DFT results

formula, space group, system, experimental value, method, remark, result
GeSb2Se2Te2, "R-3m, rhombohedral", -, -, PBEsol, -, density of states within about 0.2 eV of the Fermi energy 0.430 states/eV per atom
Nb2Ru3, R-3m, on the lattice of Mo2Ru3, -, revTPSS, -, density of states within about 0.2 eV of the Fermi energy 1.044 states/eV per atom
Cu3Se2, "Cmm2, orthorhombic", -, -, revPBE, -, density of states within about 0.2 eV of the Fermi energy 0.845 states/eV per atom
Al2PCl, "R-3m, rhombohedral", at the lattice parameters of In2PCl, -, PBEsol, -, density of states within about 0.2 eV of the Fermi energy 0.356 states/eV per atom
WVC, "Pmn21, orthorhombic", uniaxial [100] strain of +0.8%, -, PBEsol, -, density of states within about 0.2 eV of the Fermi energy 0.514 states/eV per atom; elastic strain energy 0.934 meV/atom; σ_uniaxial (tensile > 0) 3.415 GPa
Mn2PtNi5, P4/mmm, -, -, PBEsol, -, density of states within about 0.2 eV of the Fermi energy 1.015 states/eV per atom; spin polarization around the Fermi energy 10.10 %; maximum local spin moment 3.172 μ_B
ordered Ta0.5Nb0.5N, "Pmma, orthorhombic", -, -, RPBE, -, density of states within about 0.2 eV of the Fermi energy 0.192 states/eV per atom
Sn2AuPd5, "Amm2, orthorhombic", external pressure of 8 GPa, -, optB88-vdW, -, density of states within about 0.2 eV of the Fermi energy 0.389 states/eV per atom
α-Ti, -, "ε_biax = +2.4% in the (0001) plane, all other strains zero", -, PBEsol, -, density of states within about 0.2 eV of the Fermi energy 1.109 states/eV per atom; mean magnitude of the group velocity on the Fermi surface 2.671 10⁵ m/s; elastic strain energy 13.02 meV/atom; average in-plane stress (tensile positive) 5.918 GPa
In2AsN, P-4m2, -3% biaxial strain in the (001) plane, -, r2SCAN, -, density of states within about 0.2 eV of the Fermi energy 0.158 states/eV per atom; mean magnitude of the group velocity on the Fermi surface 3.284 10⁵ m/s; elastic strain energy 12.73 meV/atom; average in-plane stress (tensile positive) -3.080 GPa
AlB2-type TaB2, P6/mmm, -, "shear modulus = 228 GPa (powder), Young's modulus = 478 GPa (ceramic, 298 K, extrapolated to zero porosity)", r2SCAN, -, density of states within about 0.2 eV of the Fermi energy 0.323 states/eV per atom; mean magnitude of the group velocity on the Fermi surface 9.093 10⁵ m/s; Voigt–Reuss–Hill shear modulus 208.3 GPa; Young's modulus (Voigt–Reuss–Hill average) 512.5 GPa; C11 624.2 GPa; C12 151.9 GPa
alpha-WP2, -, under biaxial strain of -1.5% in the (001) plane, -, PBE, -, density of states within about 0.2 eV of the Fermi energy 0.267 states/eV per atom; elastic strain energy 7.712 meV/atom; average in-plane stress (tensile positive) -5.627 GPa
TiAgSc2N4, "P-6m2, hexagonal", under biaxial strain of -0.5% in the (0001) plane, -, PBEsol, -, density of states within about 0.2 eV of the Fermi energy 0.183 states/eV per atom; elastic strain energy 0.709 meV/atom; average in-plane stress (tensile positive) -1.687 GPa
SnMoSe4, P3m1, -, -, r2SCAN, doubtful, density of states within about 0.2 eV of the Fermi energy 0.254 states/eV per atom
NiPtFe, "P3m1, trigonal", at the lattice parameters of FeCoNi, -, PBEsol, doubtful, density of states within about 0.2 eV of the Fermi energy 0.938 states/eV per atom; mean magnitude of the group velocity on the Fermi surface 3.746 10⁵ m/s; spin polarization around the Fermi energy -16.23 %
CaPtZnGa, R3m, -, -, PBEsol, -, density of states within about 0.2 eV of the Fermi energy 0.470 states/eV per atom; mean magnitude of the group velocity on the Fermi surface 5.839 10⁵ m/s
Pt3PdGeSi3, Pm, +1% biaxial strain in the (010) plane, -, SCAN, -, density of states within about 0.2 eV of the Fermi energy 0.235 states/eV per atom; elastic strain energy 2.388 meV/atom; average in-plane stress (tensile positive) 2.439 GPa
GeTe, "P63/mmc, hexagonal", -, -, optB88-vdW, doubtful, density of states within about 0.2 eV of the Fermi energy 0.097 states/eV per atom
Co2IrTi, "P4/mmm, tetragonal", under biaxial strain of -0.5% in the (110) plane, -, optB88-vdW, -, density of states within about 0.2 eV of the Fermi energy 1.084 states/eV per atom; mean magnitude of the group velocity on the Fermi surface 3.085 10⁵ m/s
Ni2RuPtSi4, "Pm, monoclinic", -, -, revPBE, -, density of states within about 0.2 eV of the Fermi energy 0.349 states/eV per atom
ordered W0.5Mo0.5NBr, "P-6m2, hexagonal", external pressure of 5 GPa, -, r2SCAN+rVV10, -, density of states within about 0.2 eV of the Fermi energy 0.709 states/eV per atom
GeSb2Se4, R-3m, -, -, r2SCAN, -, density of states within about 0.2 eV of the Fermi energy 0.345 states/eV per atom
Ge2SiC, "P-4m2, tetragonal", "ε_biax = +2% in the (001) plane, all other strains zero", -, PBE, -, density of states within about 0.2 eV of the Fermi energy 0.067 states/eV per atom; elastic strain energy 9.338 meV/atom; average in-plane stress (tensile positive) 4.273 GPa
RuHfPb2O6, "P4/mmm, tetragonal", -, -, PBE, -, density of states within about 0.2 eV of the Fermi energy 0.302 states/eV per atom; maximum local spin moment 1.058 μ_B